First-principles data

In$_{2}$Ga$_{6}$Se$_{5}$S$_{3}$ (P3m1), -1.5% biaxial strain in the (0001) plane
functional: r2SCAN+D3(BJ)
lattice constant a: 3.691 Å
lattice constant c: 32.46 Å
density: 4.938 g/cm³
mean distance to the nearest neighbour: 2.443 Å
shortest distance from Ga to its first shell of neighbours: 2.361 Å
longest distance from Ga to its first shell of neighbours: 2.609 Å

Sn3SiO8 (C2/m)
functional: GGA-PBEsol
lattice constant a: 9.125 Å
lattice constant b: 6.181 Å
lattice constant c: 4.680 Å
density: 6.445 g/cm³
mean distance to the nearest neighbour: 1.903 Å
β of the conventional cell: 90.09 °

V4CN3 (P3m1), -1.5% uniaxial strain along [11-20]
functional: r²SCAN
lattice constant a: 3.041 Å
lattice constant c: 10.86 Å
density: 4.974 g/cm³
mean distance to the nearest neighbour: 1.884 Å
shortest distance from N to its first shell of neighbours: 1.862 Å
longest distance from N to its first shell of neighbours: 1.944 Å

orthorhombic LaTiO3 (Pnma), -0.75% biaxial strain in the (001) plane
functional: GGA-PBEsol
lattice constant a: 5.538 Å
lattice constant b: 7.775 Å
lattice constant c: 5.554 Å
density: 6.520 g/cm³
mean distance to the nearest neighbour: 2.081 Å
shortest distance from O to its first shell of neighbours: 1.978 Å
measured: LaTiO3 (Pnma): a = 5.612 Å (polycrystal, powder diffraction, on the paper's own axes)

HfSiC$_{2}$ (P6$_{3}$mc)
functional: GGA-PBEsol
lattice constant a: 3.345 Å
lattice constant c: 10.72 Å
density: 7.375 g/cm³
mean distance to the nearest neighbour: 1.945 Å
shortest distance from Si to its first shell of neighbours: 1.852 Å
longest distance from Si to its first shell of neighbours: 2.001 Å

Mn$_{7}$Rh$_{2}$AgO$_{12}$ (C2)
functional: PBE+U
lattice constant a: 10.62 Å
lattice constant b: 9.132 Å
lattice constant c: 5.520 Å
β of the conventional cell: 100.2 °

TiWAl2 (Pmmm)
functional: r²SCAN
lattice constant a: 2.731 Å
lattice constant b: 4.125 Å
lattice constant c: 5.497 Å
density: 7.660 g/cm³
mean distance to the nearest neighbour: 2.707 Å
shortest distance from Ti to its first shell of neighbours: 2.731 Å

MnNiP (P-62m)
functional: GGA-PBEsol
lattice constant a: 5.781 Å
lattice constant c: 3.404 Å
density: 7.311 g/cm³
mean distance to the nearest neighbour: 2.233 Å

1T-NbSe$_{2}$ (P-3m1), -0.5% biaxial strain in the (0001) plane
functional: PBE+D3(BJ)
lattice constant a: 3.407 Å
lattice constant c: 6.121 Å
density: 6.770 g/cm³
mean distance to the nearest neighbour: 2.594 Å
shortest distance from Se to its first shell of neighbours: 2.594 Å
longest distance from Se to its first shell of neighbours: 2.594 Å
measured: unstrained NbSe2 (1T, P-3m1): a = 3.53, c = 6.29 Å; unstrained NbSe2 (2H, P63/mmc): density = 6.3 g/cm³

Mn$_{2}$PtNi (Pmmm)
functional: LDA
remark: doubtful
lattice constant a: 2.549 Å
lattice constant b: 3.597 Å
lattice constant c: 4.974 Å
density: 13.24 g/cm³
mean distance to the nearest neighbour: 2.273 Å
shortest distance from Pt to its first shell of neighbours: 2.487 Å

Ta$_{3}$VO$_{10}$ (Amm2), -0.8% biaxial strain in the (001) plane
functional: r²SCAN
lattice constant a: 6.942 Å
lattice constant b: 6.970 Å
lattice constant c: 9.299 Å
density: 5.564 g/cm³
mean distance to the nearest neighbour: 1.812 Å
shortest distance from Ta to its first shell of neighbours: 1.844 Å

RbAu (Pm-3m)
functional: GGA-PBEsol
lattice constant a: 4.025 Å
density: 7.190 g/cm³
mean distance to the nearest neighbour: 3.486 Å
shortest distance from Rb to its first shell of neighbours: 3.486 Å
longest distance from Rb to its first shell of neighbours: 3.486 Å
measured: a = 4.098 Å (single crystal, single-crystal structure refinement), density = 6.78 g/cm³ (CsCl type)

Ga5P2As3 (R3m), -3% biaxial strain in the (0001) plane
functional: GGA-PBEsol
lattice constant a: 3.821 Å
lattice constant c: 48.94 Å
density: 5.116 g/cm³
mean distance to the nearest neighbour: 2.364 Å
shortest distance from As to its first shell of neighbours: 2.384 Å
longest distance from As to its first shell of neighbours: 2.443 Å

AlBN$_{2}$ (R3m), -0.5% uniaxial strain along [0001]
functional: GGA-PBEsol
lattice constant a: 2.849 Å
lattice constant c: 13.94 Å
density: 3.344 g/cm³
mean distance to the nearest neighbour: 1.640 Å
shortest distance from Al to its first shell of neighbours: 1.803 Å
longest distance from Al to its first shell of neighbours: 1.873 Å

Ge$_{2}$SnTiO$_{6}$ (Fm-3m), at 3 GPa
functional: GGA-PBEsol
lattice constant a: 7.810 Å
density: 5.687 g/cm³
mean distance to the nearest neighbour: 2.087 Å
mean distance from the Ge site to its 12 nearest neighbours: 2.762 Å

tetragonal SiS$_{2}$ (I-42d), -0.75% biaxial strain in the (001) plane
functional: LDA
lattice constant a: 5.327 Å
lattice constant c: 8.730 Å
density: 2.472 g/cm³
mean distance to the nearest neighbour: 2.132 Å
shortest distance from S to its first shell of neighbours: 2.132 Å
longest distance from S to its first shell of neighbours: 2.132 Å
measured: unstrained SiS2 (I-42d): a = 5.42, c = 8.718 Å (X-ray diffraction); unstrained SiS2 (Ibam): density = 2020 kg/m³ (298 K)

Fe$_{6}$GaBi (P-6m2), spins ferromagnetic
functional: GGA-PBEsol
lattice constant a: 5.310 Å
lattice constant c: 4.235 Å
density: 9.857 g/cm³
mean distance to the nearest neighbour: 2.507 Å

KLiMoO$_{4}$ (Cm)
functional: GGA-PBEsol
lattice constant a: 12.14 Å
lattice constant b: 5.888 Å
lattice constant c: 6.960 Å
density: 2.913 g/cm³
mean distance to the nearest neighbour: 1.904 Å
β of the conventional cell: 109.2 °

YSc$_{2}$Al$_{3}$N$_{6}$ (Amm2)
functional: r²SCAN
lattice constant a: 4.458 Å
lattice constant b: 4.490 Å
lattice constant c: 12.79 Å
density: 4.460 g/cm³
mean distance to the nearest neighbour: 2.052 Å

V$_{2}$WMoTe$_{8}$ (P3m1)
functional: rev-vdW-DF2
lattice constant a: 3.559 Å
lattice constant c: 27.61 Å
density: 7.691 g/cm³
mean distance to the nearest neighbour: 2.717 Å
shortest distance from W to its first shell of neighbours: 2.740 Å
longest distance from W to its first shell of neighbours: 2.741 Å

open-framework Si (Si24), -0.75% biaxial strain in the (001) plane
functional: GGA-PBE
lattice constant a: 3.828 Å
lattice constant b: 10.68 Å
lattice constant c: 12.82 Å
density: 2.136 g/cm³
mean distance to the nearest neighbour: 2.343 Å
shortest distance from Si to its first shell of neighbours: 2.337 Å
measured: Si (Cmcm): a = 3.815, b = 10.684, c = 12.628 Å (single crystal, 100 K, single-crystal X-ray diffraction, on the paper's own axes); unstrained Si (Si24, Cmcm): density = 2.163 g/cm³

LaNdO3 (P3m1), -0.8% biaxial strain in the (0001) plane
functional: LDA
lattice constant a: 3.774 Å
lattice constant c: 5.984 Å
density: 7.448 g/cm³
mean distance to the nearest neighbour: 2.340 Å
shortest distance from O to its first shell of neighbours: 2.251 Å
longest distance from O to its first shell of neighbours: 3.073 Å

NbMoS$_{4}$, nanosheet, +0.75% uniaxial strain in its plane, at right angles to a shortest lattice vector
functional: GGA-PBEsol
lattice constant a: 3.227 Å
lattice constant b: 5.646 Å
mean distance to the nearest neighbour: 2.412 Å
height between the outermost atoms: 3.112 Å
shortest distance from S to its first shell of neighbours: 2.407 Å
longest distance from S to its first shell of neighbours: 2.461 Å

zinc-blende SiGe (F-43m), -1% uniaxial strain along [111]
functional: GGA-PBEsol
lattice constant a: 5.545 Å
density: 3.924 g/cm³
mean distance to the nearest neighbour: 2.392 Å
shortest distance from Si to its first shell of neighbours: 2.392 Å
longest distance from Si to its first shell of neighbours: 2.404 Å
mean transverse strain: 0.177 %

nitratine (NaNO$_{3}$) (R-3c)
functional: r²SCAN
lattice constant a: 5.066 Å
lattice constant c: 16.25 Å
density: 2.345 g/cm³
mean distance to the nearest neighbour: 1.480 Å
shortest distance from Na to its first shell of neighbours: 2.365 Å
longest distance from Na to its first shell of neighbours: 2.365 Å
measured: a = 5.07, c = 16.829 Å (nitratite), density = 2.2 g/cm³ (specific gravity relative to water)

Pb$_{2}$HfTiO$_{6}$ (P4/mmm)
functional: GGA-PBE
lattice constant a: 4.093 Å
lattice constant c: 8.086 Å
density: 9.030 g/cm³
mean distance to the nearest neighbour: 2.163 Å
shortest distance from O to its first shell of neighbours: 1.928 Å
longest distance from O to its first shell of neighbours: 2.115 Å

NiAg$_{2}$Al$_{5}$ (Pmm2), -1.2% biaxial strain in the (001) plane
functional: GGA-PBEsol
lattice constant a: 2.952 Å
lattice constant b: 3.743 Å
lattice constant c: 10.93 Å
density: 5.627 g/cm³
mean distance to the nearest neighbour: 2.590 Å
shortest distance from Ag to its first shell of neighbours: 2.501 Å

K$_{5}$Co$_{2}$FeO$_{6}$ (I-42d)
functional: PBE+U
lattice constant a: 8.526 Å
lattice constant c: 14.15 Å

SrCaHf$_{2}$O$_{6}$ (P4/mmm)
functional: LDA
lattice constant a: 5.725 Å
lattice constant c: 4.047 Å
density: 7.269 g/cm³
mean distance to the nearest neighbour: 2.191 Å
shortest distance from Ca to its first shell of neighbours: 2.854 Å
longest distance from Ca to its first shell of neighbours: 2.862 Å

InBGe (P63/mmc)
functional: GGA-PBEsol
lattice constant a: 3.519 Å
lattice constant c: 10.06 Å
density: 6.100 g/cm³
mean distance to the nearest neighbour: 2.433 Å

Pb$_{6}$S$_{5}$Se (P-3m1), -2.4% biaxial strain in the (0001) plane
functional: GGA-PBE
lattice constant a: 4.167 Å
lattice constant c: 21.42 Å
density: 7.643 g/cm³
mean distance to the nearest neighbour: 2.989 Å
shortest distance from S to its first shell of neighbours: 2.980 Å
longest distance from S to its first shell of neighbours: 2.984 Å

ordered Ta$_{0.25}$Nb$_{0.75}$P (P1), C2 order
functional: r²SCAN
lattice constant a: 4.715 Å
lattice constant b: 4.715 Å
lattice constant c: 6.183 Å
density: 7.626 g/cm³
mean distance to the nearest neighbour: 2.534 Å